DFT results

In experiments on GeBi2Te4 (R-3m), the volume is 29.61 Å³/atom (diffraction).
Q: What does GFN1-xTB (tight binding) give for tetragonal GeBi$_{2}$Te$_{4}$ (I$\bar{4}$m2, tetragonal)?
A: The volume is 29 Å^3/atom.

Task: estimate the r2SCAN result for trigonal Hf$_{4}$In$_{2}$BO (P$\bar{3}$m1, trigonal).
Answer: heat of formation -0.9 eV atom⁻¹

Task: estimate the GLLB-SC result for orthorhombic WMo$_{3}$Se$_{8}$ (Pmm2, orthorhombic) ((010) plane strained biaxially by +1.5%).
Answer: hole effective mass (harmonic mean over directions) 0.912 m_0

As measured, TlBiS2 (R-3m) has a band gap of 0.4 eV.
Task: estimate the GW (G₀W₀@PBE) result for rhombohedral TlBiS$_{2}$ (R$\bar{3}$m, rhombohedral).
Answer: calculated minimum vertical band gap 0.546 eV

Task: estimate the r2SCAN+rVV10 result for Ti2Ru4PtAl3 (R3m) (+1.5% uniaxial strain along [0001]).
Answer: near-Fermi-level density of states (DOS, window half-width ≈ 0.2 eV) 0.332 states/eV per atom, E$_{strained}$ − E$_{unstrained}$ 2.729 meV per atom and uniaxial tensile stress (negative in compression) 4.287 GPa

Q: What does MACE-MPA-0 (machine-learned potential) give for orthorhombic TaNbO$_{4}$ (Cmmm, orthorhombic)?
A: The arithmetic mean of the Voigt and Reuss shear moduli is 69.32 GPa, the Hill-averaged Young's modulus is 188.7 GPa, the VRH Poisson's ratio is 0.361, the polycrystalline longitudinal sound velocity is 6.439 km/s, the transverse elastic wave velocity in the polycrystal is 2.999 km/s and the Debye temperature (elastic) is 437.6 K.

Q: What does GFN1-xTB (tight binding) give for trigonal GaAlP$_{2}$ (P3m1, trigonal)?
A: The arithmetic mean of the Voigt and Reuss shear moduli is 37.41 GPa, the Hill-averaged Young's modulus is 95.00 GPa, the elastic stiffness c11 is 123.4 GPa, the elastic stiffness c12 is 47.79 GPa, the elastic stiffness c13 is 32.66 GPa and the elastic stiffness c33 is 145.8 GPa.

Q: What does Stillinger-Weber (force field) give for 4H-ZnS (P6$_{3}$mc, hexagonal) ((0001) plane strained biaxially by -1.5%)?
A: The E$_{strained}$ − E$_{unstrained}$ is 3.401 meV per atom and the mean in-plane stress σ$_{∥}$ (positive = tensile) is -2.050 GPa.

Q: What does rev-vdW-DF2 give for MoWB8 (C2/m)?
A: The near-Fermi-level density of states (DOS, window half-width ≈ 0.2 eV) is 0.095 states/eV per atom.

Q: What does r2SCAN+rVV10 give for W3ReSe8 (P-6m2) (at 4.5 GPa)?
A: The near-Fermi-level density of states (DOS, window half-width ≈ 0.4 eV) is 0.249 states/eV per atom.

Task: estimate the PET-OMAD-S (machine-learned potential) result for NaPdPSe4 (I4/mcm).
Answer: arithmetic mean of the Voigt and Reuss shear moduli 10.22 GPa, Hill-averaged Young's modulus 26.08 GPa, elastic stiffness c11 22.03 GPa, elastic stiffness c12 10.65 GPa, elastic stiffness c13 8.36 GPa and elastic stiffness c33 109.1 GPa

Task: estimate the PBE result for epsilon-Au$_{3}$In.
Answer: near-Fermi-level density of states (DOS, window half-width ≈ 0.2 eV) 0.328 states/eV per atom